Sr2ScNbO6 in C2/m | HSEsol | theoretical largest spacing between adjacent energy levels near the Fermi level 4.558 eV | theoretical energy of the lowest unoccupied state relative to the highest occupied state 4.558 eV
WIr2Al in P4/mmm, (1 1 0) surface, 8.0 Å thick film | HSE12s+SOC | WF 4.87 eV
zinc orthosilicate in I-42m | GGA-PBEsol | V/N 12.3 Å³ per atom [experimental value: Zn2SiO4 (R-3): volume 12.42 Å³/atom (diffraction)]
V2W3CN4 in P3m1, neutral N-site vacancy (site 4 of 4), 40-atom supercell | PBEsol+DMFT | largest paramagnetic-state d-shell local moment at long times 0.152 μB | maximum instantaneous local moment of a d shell 1.743 μB
Fr2AgInCl6 in Fm-3m, Pb on the In site, substituted fraction x = 1/4 | GGA-PBEsol (remark: doubtful) | total magnetization of the cell 0.210 μB | largest atomic spin magnetic moment 0.023 μB
HfTiNi2Si2 in Pmn21 | SOGGA | electronic density of states near the Fermi level (within about 0.4 eV) 0.488 states/eV per atom
CdZn7SeTe7 in P1, neutral Te-on-Zn antisite defect (site 6 of 7), 32-atom cell, μi = μi(pure element) | PET-OMat-S (machine-learned potential) | E_f 2.56 eV
SiC2N4 in Pn-3m | HSE06 hybrid DFT | theoretical electronic band gap 5.59 eV
xifengite (Fe5Si3), Nb on the Si site, substituted fraction x = 1/12 | PBEsol+DMFT (remark: doubtful: the cells may differ in a second way, such as a distortion that only some of them made, so their differences needn't come from the stated change) | largest paramagnetic-state d-shell local moment at long times 1.722 μB | maximum instantaneous local moment of a d shell 2.296 μB
BaCu2InS4 in I-42m, neutral Ba-site vacancy, 32-atom cell, μi = μi(pure element) | r2SCAN meta-GGA | E_f 6.71 eV
Heusler FeCo2Ge in Fm-3m | LAK | electronic density of states near the Fermi level (within about 0.4 eV) 0.168 states/eV per atom | spin polarization near the Fermi level 72.95 % | largest atomic spin magnetic moment 3.131 μB
Bi6Cu2SiGeSe14 in P3 | HSE12 (remark: doubtful: it includes the strain energy of another functional's geometry) | energy of mixing ΔE_mix (reference states: Bi3CuSiSe7 and Bi3CuGeSe7, both in space group P63) 0.156 meV per atom
ZrTi7N8 in Cmmm, neutral Ti-site vacancy (site 2 of 4), 32-atom supercell | r2SCAN meta-GGA | electronic density of states near the Fermi level (within about 0.4 eV) 0.371 states/eV per atom
LiMgCl2Br in P21/m, neutral Li-site vacancy, 30-atom supercell | GGA-PBEsol (remark: doubtful) | total magnetization of the cell 0.146 μB | largest atomic spin magnetic moment 0.138 μB
Al6As5Sb in R3, neutral As vacancy (site 3 of 3), 48-atom cell | r2SCAN meta-GGA | total magnetization of the cell 1 μB | largest atomic spin magnetic moment 0.090 μB
triclinic CuWO4 in P-1, In substituting for Cu, 1 in 4 | HSE06 hybrid DFT (remark: not the ground state) | theoretical energy of the lowest unoccupied state relative to the highest occupied state 0.859 eV | total magnetization of the cell 2 μB | largest atomic spin magnetic moment 0.795 μB